First-principles data

According to PET-OMat-S (machine-learned potential), tetragonal AlWTi2 (P4/mmm) has a lowest ω_opt(Γ) (< 0 if imaginary) of 184.3 1/cm. At the PET-OMat-S (machine-learned potential) level, tetragonal WTi4 (I4/m) shows a cell volume per atom of 17 Å³ per atom. At the DFT (r2SCAN) level, BeZn3Se2Te2 (Pmm2) (at 4.5 GPa) shows a static dielectric constant of 9. At the mBEEF level, orthorhombic Sc2SSe2 (Immm) (pressure: 2 GPa) shows a calculated direct band gap of 1.500 eV. According to MACE-MPA-0 (machine-learned potential), trigonal Rh4Cu3Ge2 (P-3m1) has an elastic stiffness coefficient c44 of 58.90 GPa, a VRH Poisson's ratio of 0.354, a longitudinal sound speed in the polycrystalline material of 5.086 km s⁻¹, a transverse sound velocity v_t of the polycrystalline aggregate of 2.418 km s⁻¹ and a Debye characteristic temperature from elastic data of 340.7 K. According to DFT (PBEsol), tetragonal ordered In0.8Al0.2P0.8As0.2 (I-4m2) has a direction-averaged hole mass m_h (harmonic mean) of 0.143 m₀, a Hill shear modulus of 33.00 GPa, a VRH-averaged elastic modulus E of 85.24 GPa, an elastic stiffness coefficient c11 of 120.2 GPa and an elastic stiffness coefficient c12 of 31.73 GPa. According to HISS, MgCuNiAl (F-43m) has a density of states within about 0.2 eV of the Fermi energy of 0.255 states/eV per atom and a Fermi-surface average of v_F of 12.24 10⁵ m/s. In the lab, LiTaO3 (rhombohedral, R3c) shows a formation enthalpy of -1416 kJ/mol, or -2.935 eV/atom (powder, 298 K, oxide melt solution calorimetry with thermochemical cycle). At the hybrid DFT (HSE06) level, orthorhombic lithium tantalate (Cmmm) shows a ΔE_f of -2.6 eV/atom.